First-principles data

MoSeTe (P$\bar{6}$m2, #187), -3% (0001) biaxial strain by rev-vdW-DF2 (remark: without LO-TO splitting) => highest Γ-point phonon frequency 340 cm^-1
LiAgF$_{2}$ (R$\bar{3}$m, #166), -3% [1$\bar{1}$00] uniaxial strain by RPBE => energy relative to the unstrained structure 1.281 meV atom⁻¹, σ$_{uniaxial}$ (tensile > 0) -1.436 GPa
alpha-quartz-type FePO4 (P3121) by PET-OMat-S (machine-learned potential) (remark: not the ground state) => mean atomic volume 15.0 A^3/atom; vs expt.: volume 13.94 Å³/atom (diffraction)
WC-type NbN (P-6m2), +2.25% shear strain between [0001] and [1-100] by PBEsol => average nearest-neighbour interatomic distance 2.188 Å, shortest Nb–neighbor distance in the first coordination shell 2.188 Å, largest Nb–ligand distance in the first coordination shell 2.237 Å
ordered Sn$_{0.75}$Si$_{0.25}$O$_{2}$ (R$\bar{3}$, #148) by PBE => calculated electronic band gap 0.99 eV
HfPtSe4 (P2/m) by rev-vdW-DF2 => calculated minimum direct band gap 0.512 eV
CuNbO$_{3}$ (R$\bar{3}$c, #167), -2% (0001) biaxial strain by PBE (remark: doubtful) => ε$_{zz}$ (z normal to the (0001) plane) 2.433 %
ordered Hf$_{0.5}$Zr$_{0.5}$O$_{2}$ (P$\bar{4}$m2, #115) by r²SCAN => mean atomic volume 11.2 A^3/atom
ordered WS$_{1.25}$Se$_{0.75}$ (Pm, #6), +3% (001) biaxial strain by r²SCAN+D3(BJ) => mean atomic volume 19.9 A^3/atom
KLaSn$_{2}$O$_{6}$ (P4/mmm, #123) by PBE => electron effective mass 0.20 m_0
Nb$_{2}$Cu (P4/mmm, #123) by SevenNet-l3i5 (machine-learned potential) (remark: doubtful: it relaxed to a cell whose proportions differ from the given one's by over 8%) => mean atomic volume 18.4 A^3/atom
Mg$_{3}$NiO$_{4}$ (Pm$\bar{3}$m, #221) by LDA (remark: not the ground state) => single-crystal elastic constant C44 128.8 GPa, Poisson's ratio (Voigt–Reuss–Hill average) 0.219, v$_{L}$ (polycrystal) 8.926 km s⁻¹, shear sound speed (polycrystalline) 5.353 km s⁻¹, Debye temperature (elastic) 852.6 K